Crystal & Symmetry & System & experiment & Theory & Remark & Calculated maximum gap around the Fermi energy [eV] & Calculated E$_{LUMO}$ − E$_{HOMO}$ [eV] \\
\hline
Ga4ScAlAs6 & Cm & - & - & HSE & - & 1.428 & 1.428 \\
BBe$_2$CsF$_2$O$_3$ & R32 & - & optical gap = 8.23 eV (UV absorption edge) & GGA-PBEsol & - & 5.842 & 5.842 \\
CaFeH$_6$Mg & F$\bar{4}$3m & - & - & HSE & - & 4.045 & 4.045 \\
Ga4TeSe2S & P3m1 & - & - & HSE06+D3(BJ) & - & 1.147 & 1.147 \\
ordered Ga$_{0.75}$Al$_{0.25}$P & Amm2 & - & - & HSE06@PBE & - & 2.278 & 2.278 \\
ordered Hg$_{0.5}$Zn$_{0.5}$S & P3m1 & - & - & HSE06@PBE & - & 1.118 & 1.118 \\
ordered Ge$_{0.5}$Si$_{2.5}$N$_4$ & Pm & - & - & HSEsol & - & 5.562 & 5.562 \\
AlBN2 & Cm & - & - & HSE & - & 4.230 & 4.230 \\
InGa2N3 & I-4m2 & neutral Cu interstitial, under +2% of biaxial strain in the (001) plane (on the ordered crystal's own axes), 30-atom cell & - & DFT-LDA & - & 0.345 & 0.000 \\
manganese metagermanate ilmenite & - & Sb dopant on a Ge site, 1 in every 8 substituted & - & vdW-DF-cx+U & - & 1.118 & 0.000 \\
ordered MoSe$_{1.5}$Te$_{0.5}$ & P3m1 & neutral Se antisite on the Te site, 24-atom simulation cell, -1.5% equibiaxial strain parallel to (0001) & MoSe1.5Te0.5 (alloy, P63/mmc): optical gap = 1.42 eV (1 layer, photoluminescence peak) & PBE+D2 & - & 0.659 & 0.659 \\
Al$_5$As$_6$In$_2$P & P1 & - & - & GGA-PBEsol & - & 0.950 & 0.950 \\
WMo3O12 & Pm & - & - & r²SCAN & - & 1.734 & 1.734 \\
ordered Hf$_{0.75}$Zr$_{0.25}$O$_2$ & Pmm2 & neutral Cu in an interstitial position, 24-atom supercell & - & GGA-PBEsol & doubtful: the moment doesn't fit the electron count, so bands are partly filled on this k-mesh & 2.878 & 0.000 \\
cesium hexaiodostannate double perovskite & - & Te dopant on an I site, 1 in every 24 substituted & - & r²SCAN+rVV10 & doubtful: the moment doesn't fit the electron count, so bands are partly filled on this k-mesh & 0.327 & 0.000 \\
Al2O3 & R3m & neutral O vacancy (site 2 of 3), 35-atom cell & undoped Al2O3 (α (sapphire), R-3c): band gap = 8.8 eV & HSE & - & 4.388 & 4.388 \\